With GGA-PBEsol, we obtain for In5Ga2N5As2 (R3m) (under 3 GPa) an average volume per atom of 16.8 Å3/atom.

With DFT-LDA, we obtain for CaZn2Cu4 (I4/mmm) an average volume per atom of 13.8 Å3/atom.

With DFT-LDA, we obtain for Zr3W (Pm-3n) an average volume per atom of 19.4 Å3/atom.

Calculations on LaPtSi (I4_1md) (-0.5% biaxial strain parallel to (001)) with DFT-LDA yield an average volume per atom of 21.1 Å3/atom.

Calculations on SbSCl (P3m1) with r²SCAN+D3(BJ) yield an average volume per atom of 26.3 Å3/atom.

With r²SCAN, we obtain for LaBiScAlO6 (R3) an average volume per atom of 12.1 Å3/atom.

Calculations on CuGaO2 (I-42d) with GGA-PBEsol yield an average volume per atom of 11.6 Å3/atom. In experiments on CuGaO2 (R-3m), the volume is 11.32 Å³/atom (diffraction).

Calculations on Ti4Zr (I4/m) with GGA-PBEsol yield an average volume per atom of 17.8 Å3/atom.

Calculations on IrAgCu3 (Cm) with r²SCAN yield an average volume per atom of 13.3 Å3/atom.

Calculations on Sn3Ge2Si7 (Cm) with PET-OMat-S (machine-learned potential) yield an average volume per atom of 24.3 Å3/atom.

Calculations on SrPdIn (C2/m) with vdW-DF-cx yield an average volume per atom of 25.1 Å3/atom.

With r²SCAN, we obtain for AgCuTl2S4 (I-42m) (+3.6% biaxial strain parallel to (001)) an average volume per atom of 24.2 Å3/atom.

With optB88-vdW, we obtain for TiRhAs (F-43m) an average volume per atom of 17.3 Å3/atom. Experimentally, TiRhAs (Pnma) has a volume of 14.88 Å³/atom (diffraction).

Calculations on HgZn3S2Te2 (R3m) with HSE yield an average volume per atom of 25.7 Å3/atom.

Calculations on Li5InO4 (C2/m) with MACE-MPA-0+D3(BJ) (machine-learned potential) yield an average volume per atom of 10.7 Å3/atom.

With DFT-LDA, we obtain for chalcopyrite CdSnAs2 an average volume per atom of 27.1 Å3/atom.

With r²SCAN, we obtain for Hf5AlN4 (I4/m) (at 6 GPa) an average volume per atom of 12.8 Å3/atom.

Calculations on LiAgSe (F-43m) with HSEsol yield an average volume per atom of 19.4 Å3/atom.

Calculations on ZnCd2C3N6 (C2/m) with r²SCAN+D3(BJ)-ATM yield an average volume per atom of 12.2 Å3/atom.

With PET-OMat-S+D3(BJ) (machine-learned potential), we obtain for Ca6SSe5 (C2/m) an average volume per atom of 24.9 Å3/atom.

With GGA-PBEsol, we obtain for Nb3Bi (Pm-3n) an average volume per atom of 18.7 Å3/atom.

With DFT-LDA, we obtain for ZrP2O6F2 (P-3m1) (+1% biaxial strain parallel to (0001)) an average volume per atom of 12.9 Å3/atom.

With HISS, we obtain for TiCoAl5 (P4/mmm) an average volume per atom of 14.8 Å3/atom.

Calculations on ScIr2Ga (Fm-3m) (+2% biaxial strain in the (110) plane) with GGA-PBEsol yield an average volume per atom of 15.1 Å3/atom.

With r²SCAN, we obtain for AgAl7 (P4/mmm) an average volume per atom of 16.2 Å3/atom.

With DFT-LDA, we obtain for InAlTe2 (C2/m) an average volume per atom of 26.8 Å3/atom.

With HSE, we obtain for ScInSe2 (P6_3/mmc) an average volume per atom of 25.5 Å3/atom.

With r²SCAN+rVV10+SOC, we obtain for C3IN (P2_1/m) (remark: doubtful: it relaxed to a cell whose proportions differ from the given one's by over 8%) an average volume per atom of 20.6 Å3/atom.

With MS1, we obtain for SnSi9 (I-4) an average volume per atom of 21.4 Å3/atom.

Calculations on Zr4BN3 (Pm-3m) with PET-OMAD-S (machine-learned potential) yield an average volume per atom of 12.3 Å3/atom.

Calculations on CaLa2SnN (P4/mmm) with TM yield an average volume per atom of 25.2 Å3/atom.

With rVV10, we obtain for β-InSe (under uniaxial strain of -1% in the [1-100] direction) an average volume per atom of 30.7 Å3/atom.